DFT results

[MACE-MPA-0 (machine-learned potential)] Cr3MoAs4 (P2/m) (remark: doubtful: it relaxed to a cell whose proportions differ from the given one's by over 8%): bulk modulus K = 96 GPa
[GGA-PBEsol] α-tungsten carbide: bulk modulus K = 409 GPa [lab value: bulk modulus 421 GPa]
[GGA-PBEsol] hexagonal Ga2Li (P6/mmm): bulk modulus K = 52 GPa
[GGA-PBEsol] rhombohedral AgAuI2 (R3m): bulk modulus K = 39 GPa
[MACE-MPA-0 (machine-learned potential)] monoclinic PtPdGeSi (Pm): bulk modulus K = 144 GPa
[EAM (force field)] hexagonal CuTi (P-6m2) (remark: doubtful: it relaxed to a cell whose proportions differ from the given one's by over 8%): bulk modulus K = 97 GPa
[PET-MAD-S 1.6 (machine-learned potential)] rhombohedral In4NP2As (R3m): bulk modulus K = 71 GPa
[GGA-PBEsol] cubic perovskite MgAgF3: bulk modulus K = 88 GPa
[PET-MAD-S 1.6 (machine-learned potential)] CuSe (F-43m): bulk modulus K = 81 GPa
[r²SCAN] Heusler Co2MnSi (Fm-3m): bulk modulus K = 237 GPa
[r²SCAN] AlB2-type hafnium diboride (P6/mmm): bulk modulus K = 262 GPa [lab value: bulk modulus 282 GPa (powder, radial X-ray diffraction under pressure)]
[MACE-MPA-0 (machine-learned potential)] rutile hafnium oxide: bulk modulus K = 211 GPa [lab value: HfO2 (PbCl2 type, Pnma): bulk modulus 340 GPa]
[PET-OMAD-S (machine-learned potential)] L12 SnMg3: bulk modulus K = 51 GPa
[GGA-PBE] RuNiAl2 (P4/mmm): bulk modulus K = 177 GPa
[DFT-LDA] CuAu-ordered GaP0.5As0.5 (P-4m2): bulk modulus K = 84 GPa
[MACE-MPA-0 (machine-learned potential)] rhombohedral Ga2SnCdLi2 (R3m): bulk modulus K = 35 GPa
[PET-MAD-S 1.6 (machine-learned potential)] tetragonal Cu2MgSe2 (P-4m2): bulk modulus K = 65 GPa
[EAM (force field)] tetragonal NiCo2Fe (P4/mmm): bulk modulus K = 161 GPa
[MACE-MPA-0 (machine-learned potential)] TaMnB4 (R3m): bulk modulus K = 271 GPa
[SevenNet-l3i5 (machine-learned potential)] tetragonal YSi2NbO8 (I-4): bulk modulus K = 209 GPa
[SevenNet-0+D3(BJ) (machine-learned potential)] orthorhombic Zr2SrPbO6 (Cmmm): bulk modulus K = 154 GPa
[GFN1-xTB (tight binding)] wurtzite SiGe (P63mc): bulk modulus K = 76 GPa
[MACE-MPA-0 (machine-learned potential)] tetragonal Ti2SnSrO6 (P4/mmm): bulk modulus K = 179 GPa
[PET-OMAD-S+D3(BJ) (machine-learned potential)] monoclinic Cd3SSeTe (Cm): bulk modulus K = 54 GPa